Within SevenNet-l3i5 (machine-learned potential), cubic perovskite BaRuO₃ is found to have a cell volume per atom of 13.4 Å³ per atom. Measurements on BaRuO3 (R-3m) find a volume of 13.78 Å³/atom (diffraction).
NaBi₂TaO₆ [R3, #146] (R3 atomic arrangement with 29% mixed pairs) was studied in DFT (PBEsol), where its cell volume per atom equals 14.3 Å³ per atom.
PbCa₂CuSi₂O₈ [P-3m1, #164] (at the lattice parameters of BaCa₂CuSi₂O₈) was studied in DFT (PBEsol), where its electronic DOS in a window of about ±0.4 eV centered on the Fermi energy equals 0.183 states/eV per atom, its spin polarization around the Fermi energy equals -95.71 % and its maximum local spin moment equals 0.687 μ_B.
Within hybrid DFT (HSE06), LiAlO2 [P63/mmc] (at 12 GPa) is found to have an electron effective mass m* of 0.54 mₑ.
LaAu2CuGa2 [P-3m1] was studied in PET-OMat-S (machine-learned potential), where its stiffness matrix element C11 equals 137.1 GPa, its stiffness matrix element C12 equals 88.08 GPa, its stiffness matrix element C13 equals 56.29 GPa, its stiffness matrix element C33 equals 93.71 GPa and its stiffness matrix element C44 equals 1.02 GPa.
Within hybrid DFT (HSE06), MgCr₂TaO₆ [R3, #146] (at the lattice parameters of MgV₂TaO₆) is found to have a calculated E_gap of 0.00 eV.
Pd [Fm-3m] was studied in EAM (force field), where its structural energy difference ΔE relative to the bcc phase equals -25.81 meV per atom.
MgVF6 [C2/m] (-1% biaxial strain in the (100) plane) was studied in hybrid DFT (HSE06), where its calculated E_gap equals 2.96 eV.
Within DFT (r2SCAN), Sb₂O₂Se [Immm, #71] (at a pressure of 2 GPa) is found to have a cell volume per atom of 20.3 Å³ per atom.
Ca₂ScAsO₆ [Fm-3m, #225] was studied in hybrid DFT (HSE06), where its ΔEf equals -2.71 eV atom⁻¹.
PbTe [P6₃/mmc, #194] was studied in PBEsol0, where its calculated E_gap equals 0.96 eV. When PbTe (cubic, Fm-3m) is measured, the band gap is 0.31 eV (298 K).
BaLaMn₂S₅ [P4/mmm, #123] (under biaxial strain of +1.5% in the (001) plane, other dimensions fixed) was studied in hybrid DFT (HSE06), where its maximum local spin moment equals 4.204 μ_B.
Within GAM, PbCoS₂ [P4/nmm, #129] (opposite spins on successive (100) layers) (remark: doubtful) is found to have a maximum local spin moment of 0.721 μ_B.
Te2Se [P63mc] (+3% uniaxial strain along [0001]) was studied in HSE06+D3, where its a-axis lattice constant equals 4.030 angstrom, its c-axis lattice parameter equals 13.19 angstrom, its ρ_calc equals 5.984 g cm⁻³, its average nearest-neighbour interatomic distance equals 2.869 angstrom, its shortest center-to-vertex distance in the Se coordination polyhedron equals 2.815 angstrom and its longest Se bond length in the first coordination shell equals 2.815 angstrom.
NbW₃S₃Se₅ [P3m1, #156] (-2% equibiaxial strain in (0001)) was studied in rev-vdW-DF2, where its electronic DOS in a window of about ±0.4 eV centered on the Fermi energy equals 0.293 states/eV per atom, its total energy per atom referenced to zero strain equals 12.45 meV per atom and its ⟨σ∥⟩ (tension positive) equals -5.029 GPa.
Cd₅Hg₂S₇ [R3m, #160] was studied in Stillinger-Weber (force field), where its stiffness matrix element C44 equals 32.86 GPa, its polycrystalline Poisson's ratio ν (Hill average) equals 0.260, its longitudinal sound velocity vl (polycrystalline) equals 4.434 km s⁻¹, its polycrystalline transverse sound velocity equals 2.524 km s⁻¹ and its Debye temperature (elastic) equals 285.9 K.
Within DFT (PBEsol), Ti₃Fe₂Pd [P4/mmm, #123] is found to have a calculated E_gap of 0.00 eV.
Within DFT (PBEsol), Pt2Si [P63/mmc] is found to have an electronic DOS in a window of about ±0.2 eV centered on the Fermi energy of 0.408 states/eV per atom.
Within mBEEF, IrSiP [Pmn2₁, #31] is found to have a cell volume per atom of 14.8 Å³ per atom.
ordered NaZn₀.₅Cd₀.₅As [P-4m2, #115] was studied in hybrid DFT (HSE06), where its ΔEf equals -0.46 eV atom⁻¹.
Within DFT (r2SCAN), ZnHfO₃ [R-3, #148] is found to have a cell volume per atom of 11.5 Å³ per atom.
AcRuCoO₆ [P312, #149] was studied in PET-OMat-S (machine-learned potential), where its minimum optical phonon frequency ω_min at the Γ point (imaginary modes negative) equals 81.49 cm^-1.
Be2SnPbBi4 [I-4] was studied in DFT (r2SCAN), where its ΔEf equals 0.18 eV atom⁻¹.
Within SCAN+rVV10, C7H9NO2S [P1] (at 2 GPa) (remark: doubtful) is found to have a hole effective mass mh* harmonically averaged over directions of 2.474 mₑ.